Simulation summary

Compound & Symmetry & Case & Method & Remark & Result & experiment \\
\hline
Zr2WMoS8 & Pmm2 & Se substituting for S (next to 2 Mo and 1 Zr), 1 in 16 & HISS & - & D(E) averaged from about 0.4 eV below to about 0.4 eV above E$_{F}$ 0.296 states/eV per atom & - \\
BaAl$_{4}$ & I4/mmm & Si substitutional on Al (Si$_{\mathrm{Al}}$) (5-fold site), doped at 1 in 20, biaxially strained by -1.5% in the (001) plane & GGA-PBEsol & - & D(E) averaged from about 0.4 eV below to about 0.4 eV above E$_{F}$ 0.351 states/eV per atom & - \\
Ac$_{2}$SiBr$_{2}$ & P$\bar{3}$m1 & 2D sheet, 1 layer thick & r2SCAN+D3(BJ) & - & ionization potential (IP) 4.7 eV & - \\
Pt$_{2}$Zn$_{3}$Sn$_{2}$ & P6$_{3}$/mmc & Mg substitutional on Sn (Mg$_{\mathrm{Sn}}$), 1 in every 12 substituted & optPBE-vdW & doubtful: it includes the strain energy of another functional's geometry & substitution energy E$_{sub}$ -0.6 eV & - \\
Na$_{3}$Sr$_{3}$Sb$_{2}$Bi & - & (10$\bar{1}$0)-oriented slab, approximately 14 Å thick, indexed in the ordered unit cell, with Ba on the outermost Sr sites & r²SCAN & - & ionization potential (IP) 2.5 eV & - \\
cubic SnO$_{2}$ & Pa$\bar{3}$ & Si substitutional on O (Si$_{\mathrm{O}}$), 1 in every 16 substituted & DD-RSH-CAM & doubtful & calculated maximum gap around the Fermi energy 1.750 eV & SnO2 (phase not stated): band gap = 3.5 eV (approximate value, undoped n-type) \\
HfPo & P6$_{3}$/mmc & - & r2SCAN+SOC & doubtful: it includes the strain energy of another functional's geometry & ΔH$_{f}$ 0.0 eV/atom & - \\
BeZn3S2Se2 & R3m & - & SG4 & doubtful: it includes the strain energy of another functional's geometry & ΔH$_{f}$ -0.7 eV/atom & - \\
Ti$_{3}$Cr$_{3}$Si$_{2}$ & R32 & - & r²SCAN & - & crystallographic density D$_{x}$ 5.593 g cm⁻³; mean distance to the closest neighbouring atom 2.424 Å; a-axis lattice constant 6.706 Å; unit cell dimension c 8.136 Å; average nearest-neighbor distance around Ti (CN = 14) 2.754 Å; average nearest-neighbor distance around Cr (CN = 14) 2.741 Å & - \\
Ni$_{3}$Si & Pm$\bar{3}$m & Cr substitutional on Ni (Cr$_{\mathrm{Ni}}$), 1 in every 24 substituted & r²SCAN & - & substitution energy E$_{sub}$ 0.8 eV & - \\
Sc$_{4}$CoCu$_{3}$(110) & P4/mmm & 8.9 Å slab & HISS & - & spin polarization near E$_{F}$ 1.21 %; largest local spin magnetic moment μ$_{spin}$ 1.699 Bohr magnetons & - \\
PdNi$_{5}$(10$\bar{1}$0) & P$\bar{3}$m1 & 8.8 Å slab & vdW-DF2 & - & D(E) averaged from about 0.2 eV below to about 0.2 eV above E$_{F}$ 1.562 states/eV per atom; spin polarization near E$_{F}$ -77.28 %; largest local spin magnetic moment μ$_{spin}$ 0.808 Bohr magnetons & - \\
NiO2F & C2221 & - & r²SCAN & - & lowest ω$_{opt}$(Γ) (< 0 if imaginary) 147.0 cm⁻¹ & - \\
Ga$_{8}$TeSe$_{5}$S$_{2}$ & P1 & P substitutional on S (P$_{\mathrm{S}}$) (site 1 of 2), 1 in every 4 substituted & r2SCAN+D3(BJ) & - & a-axis lattice constant 3.776 Å; b-axis length 6.530 Å; unit cell dimension c 16.26 Å; mean distance between the dopant and its 3 nearest neighbours 2.322 Å; change in average atomic volume -1.362 % & - \\
WMo$_{3}$Se$_{2}$Te$_{6}$ & Cm & neutral Se-on-Te antisite defect (Se$_{\mathrm{Te}}$) (site 4 of 6), 24-atom supercell, referenced to the pure elements & LDA & doubtful: it includes the strain energy of another functional's geometry & energy of formation -0.6 eV & - \\
CaPd$_{3}$Ti$_{4}$O$_{12}$ & Im$\bar{3}$ & - & PBE0 & - & calculated maximum gap around the Fermi energy 2.877 eV; calculated energy separation between the highest filled and lowest empty states 2.877 eV & - \\
Sc6RuBi2 & P-62m & neutral Sc vacancy (12-fold site), 27-atom cell, from the pure elements & PET-MAD-S 1.6 (machine-learned potential) & - & energy of formation 1.9 eV & - \\
Y$_{2}$RhNi$_{3}$Ga$_{4}$ & C222 & Fe substitutional on Ni (Fe$_{\mathrm{Ni}}$) (4-fold site), 1 in every 9 substituted & GGA-PBEsol & - & substitution energy E$_{sub}$ 0.8 eV & - \\
ThIrAl & P31m & Ni substituting for Ir (next to 3 Al and 6 Th), 1 in 9 & mBEEF & doubtful: it includes the strain energy of another functional's geometry & substitution energy E$_{sub}$ 1.1 eV & - \\
TaPd$_{2}$ & Immm & Al substitutional on Pd (Al$_{\mathrm{Pd}}$), 1 in every 18 substituted & r²SCAN & - & a-axis lattice constant 2.840 Å; b-axis length 3.897 Å; unit cell dimension c 8.426 Å; mean distance between the dopant and its 12 nearest neighbours 2.801 Å; change in average atomic volume 0.049 % & - \\
Fe$_{4}$CoPt$_{3}$(100) & I4/mmm & 7.5 Å slab & r²SCAN & - & mean distance to the closest neighbouring atom 2.530 Å; extent of the slab's atomic coordinates along the surface normal 6.095 Å; shortest interatomic distance d$_{min}$ 2.450 Å & - \\
Y$_{2}$ScInN$_{4}$ & Pmm2 & C substitutional on N (C$_{\mathrm{N}}$) (next to 3 In, 2 Sc and 1 Y), 1 in every 16 substituted & r2SCAN+SOC & doubtful: it includes the strain energy of another functional's geometry & substitution energy E$_{sub}$ 3.4 eV & - \\
Au & Fm-3m & - & r²SCAN & doubtful & polycrystalline transverse sound velocity 0.991 km s⁻¹; Debye temperature from elastic wave velocities 129.2 K & transverse speed of sound = 1.2 km/s (polycrystal, 295 K), Debye temperature = 162 K (calorimetric, limit T to 0 K) \\
Fr$_{3}$KBrCl$_{3}$ & Amm2 & - & HSE & - & Voigt–Reuss–Hill shear modulus 6.07 GPa; Hill Young's modulus E$_{H}$ 15.67 GPa; alloy formation enthalpy from the Cmmm parent compounds Fr$_{3}$KBr$_{4}$ and Fr$_{3}$KCl$_{4}$ 0.080 meV per atom; polycrystalline Poisson's ratio ν (Hill average) 0.291; v$_{L}$ (polycrystal) 2.216 km s⁻¹; polycrystalline transverse sound velocity 1.202 km s⁻¹ & - \\
ordered Cd$_{0.8}$Hg$_{0.2}$O(100) & C2/m & 9.6 Å slab & r²SCAN & - & mean distance to the closest neighbouring atom 2.177 Å; extent of the slab's atomic coordinates along the surface normal 8.456 Å; shortest interatomic distance d$_{min}$ 2.075 Å & - \\
CuBiO2 & C2/m & - & MACE-MPA-0 (machine-learned potential) & - & mean atomic volume 18 A^3/atom & - \\
AuCu6Sn5 & P-6m2 & neutral Cu vacancy (site 3 of 3), 36-atom cell & HSE & - & D(E) averaged from about 0.4 eV below to about 0.4 eV above E$_{F}$ 0.298 states/eV per atom & - \\
SrPd$_{2}$Al & R$\bar{3}$m & - & optPBE-vdW & doubtful: it includes the strain energy of another functional's geometry & ΔH$_{f}$ -0.8 eV/atom & - \\
CdInGaSe$_{2}$Te$_{2}$ & C2 & - & GGA-PBEsol & - & average electron effective mass 0.11 m₀ & - \\
LaPdAgAl$_{2}$ & Cmme & Zn substitutional on Al (Zn$_{\mathrm{Al}}$) (5-fold site), 1 in every 12 substituted & r²SCAN & - & substitution energy E$_{sub}$ 0.6 eV & - \\
Ga5Al3As2Sb6 & Pm & neutral Sb-on-Ga antisite (site 5 of 5), 32-atom cell, from the pure elements & r²SCAN & doubtful & energy of formation 1.7 eV & - \\
Mg4PtPdGe2 & P-6m2 & (11-20) surface, 4.4 Å film & r2SCAN+SOC & - & WF 3.8 eV & - \\